{"formula": "Sn5S8Se2", "sg": "P-3m1", "case": "Cl substituting for S (site 3 of 4), 1 in 24", "xc": "r2SCAN+D3(BJ)", "remark": "doubtful", "calculated largest spacing between adjacent energy levels near the Fermi level [eV]": 0.849, "measured": "undoped SnS1.6Se0.4 (alloy, P-3m1): optical gap = 1.9 eV (300 K, piezoreflectance)"}
{"formula": "AcZn₂PN₄", "sg": "No. 121", "case": "P(Zn)[0] center, 32 atoms per supercell", "xc": "DD-r2SCANH", "calculated largest spacing between adjacent energy levels near the Fermi level [eV]": 1.898, "calculated highest occupied to lowest unoccupied eigenvalue gap [eV]": 1.898, "net spin magnetisation per cell [Bohr magnetons]": 1, "largest atomic spin magnetic moment [Bohr magnetons]": 0.183}
{"formula": "Cr2Rh9Co", "sg": "P4/mmm", "xc": "DFT-r2SCAN", "a-axis length [Å]": 3.767, "length of lattice vector c [Å]": 11.33}
{"formula": "In₅Al₂PAs₆", "sg": "No. 44", "case": "Sn(In) center (site 2 of 5), substitution level 1/10", "xc": "SevenNet-l3i5 (machine-learned potential)", "substitutional energy [eV]": 0.61}
{"formula": "MgScZn₃(001)", "sg": "No. 63", "case": "6.5 Å thick film", "xc": "DFT-PBEsol", "surface energy γ [J m⁻²]": 1.39}
{"formula": "W₃Te₄(0001)", "sg": "No. 148", "case": "7.8 Å thick film", "xc": "HSE12+SOC", "VBM depth below vacuum [eV]": 4.78}
{"formula": "Hf₄MnFe₃(110)", "sg": "No. 123", "case": "4.4 Å thick film", "xc": "DFT-r2SCAN", "electronic DOS in a window of about ±0.2 eV centered on the Fermi energy [states/eV per atom]": 1.085, "electron spin polarization in an energy window around E_F [%]": -45.23, "largest atomic spin magnetic moment [Bohr magnetons]": 3.311}
{"formula": "Ra₂SrPo₃(101̄0)", "sg": "No. 164", "case": "13.1 Å thick film", "xc": "DFT-PBEsol", "remark": "doubtful: the cell's symmetry or starting geometry may have kept it from a lower structure", "electron affinity χ [eV]": 3.21}
{"formula": "ZrSe", "sg": "P63/mmc", "xc": "DFT (LDA)", "electronic DOS in a window of about ±0.4 eV centered on the Fermi energy [states/eV per atom]": 0.396}
{"formula": "ZrNb₂VN₄", "sg": "No. 25", "case": "W(Nb) center (site 1 of 2), substitution level 1/8", "xc": "DFT-PBEsol", "electronic DOS in a window of about ±0.4 eV centered on the Fermi energy [states/eV per atom]": 0.387}
{"formula": "NbRhAl₂", "sg": "No. 123", "xc": "OFR2", "remark": "doubtful: it includes the strain energy of another functional's geometry", "E_f [eV/atom]": -0.70}
{"formula": "YAuIn", "sg": "No. 157", "case": "Au(In)[0] center, 27-atom supercell, elemental reference states", "xc": "DFT-r2SCAN", "formation enthalpy [eV]": 0.04}